Simulation summary

Q: What does r²SCAN give for Cm$_3$NiPd$_2$ (#63)?
A: The highest magnetic moment on any atom is 6.87 μ_B, the volume magnetization μ$_{0M}$ is 0.00 T, the magnitude of the spin polarization at the Fermi level is 0.0 % and the energy by which FM order is favored over the best competing order is -16 meV per magnetic atom.

Q: What does r²SCAN give for Be$_6$F$_{17}$K$_3$Li$_2$ (#146)?
A: The mass per unit volume is 2.48 g/cc, the signed distance to the hull of all other phases (positive above) is 23 meV per atom and the E$_{coh}$ is 4.93 eV/atom.

Task: estimate the r²SCAN result for Mn$_2$VZn (#225).
Answer: magnetic moment 1.10 μB per atom

Task: estimate the r²SCAN result for HfLu$_2$O$_5$ (#63).
Answer: volume 14.8 Å^3/atom

Q: What does r²SCAN give for CdPd$_3$S$_4$ (#223)?
A: The shear modulus G is 27 GPa and the Young's modulus is 75 GPa.

Task: estimate the r²SCAN result for Ca$_3$Hf$_3$O$_{12}$Y$_2$ (#1).
Answer: magnetic moment 0.00 μB per atom

Q: What does r²SCAN give for Ruddlesden–Popper Li$_2$O$_7$SrTa$_2$ (#63)?
A: The volume is 11.8 Å^3/atom.
As measured, Li2O7SrTa2 (I4/mmm) has a volume of 11.83 Å³/atom (diffraction).

Task: estimate the HSE06 result for Fe$_4$Rb$_2$S$_3$Se$_3$ (#6).
Answer: volume 27.6 Å^3/atom

Task: estimate the HSE06 result for Al$_2$Li$_3$O$_{12}$P$_3$ (#5).
Answer: calculated smallest direct band-gap energy E$_g$,dir 7.26 eV

Q: What does r²SCAN give for BrCaCuO$_2$ (#63)?
A: The electronic dielectric permittivity ε$_{el}$ (r2SCAN meta-GGA) is 4.40.

Task: estimate the PBE result for silver orthoborate-I.
Answer: magnetic moment 0.00 μB per atom

Q: What does HSE06 give for As$_4$GeTe$_7$ (#164)?
A: The calculated smallest direct band-gap energy E$_g$,dir is 0.35 eV.

Task: estimate the PBEsol result for LiRhSiO4 (P4122).
Answer: magnetic moment 0.00 μB per atom

Task: estimate the PBE+U result for layered LiO$_2$V (#166).
Answer: ε$_s$ 16.4

Q: What does r²SCAN give for ullmannite-type BiIrSe?
A: The magnetic moment is 0.00 μB per atom.

Q: What does r²SCAN give for GdPd (#63)?
A: The formation energy from the elements is -0.85 eV/atom.
Experimentally, it has a formation enthalpy of -165 kJ/mol, or -0.856 eV per atom (by direct synthesis calorimetry).

Q: What does PBE give for Al$_5$Ta$_6$W$_4$ (#65)?
A: The magnetic moment is 0.00 μB per atom.

Q: What does HSE06 give for AuF2 (C2/m)?
A: The volume is 19.1 Å^3/atom.

Task: estimate the r²SCAN result for AgCuF$_6$Rb (#15).
Answer: volume 15.3 Å^3/atom

Q: What does PBE give for AsPdYb (#194)?
A: The formation energy from the elements is -0.98 eV/atom.

Task: estimate the r2SCAN+rVV10 result for KSbSe$_2$ (#2).
Answer: mass per unit volume 4.38 g/cc, signed distance to the hull of all other phases (positive above) -19 meV per atom and E$_{coh}$ 3.09 eV/atom

Task: estimate the r2SCAN+U+rVV10 result for Cl$_6$CrRb$_2$Sn (#139) (remark: the magnetic order is undecided).
Answer: magnetic moment 0.40 μB per atom

Task: estimate the PBE result for Dy$_2$GeTe (#166).
Answer: volume 27.6 Å^3/atom

Q: What does r2SCAN+U give for MnO$_2$Zn (#33)?
A: The highest magnetic moment on any atom is 4.03 μ_B, the volume magnetization μ$_{0M}$ is 0.00 T and the energy by which FM order is favored over the best competing order is -78 meV per magnetic atom.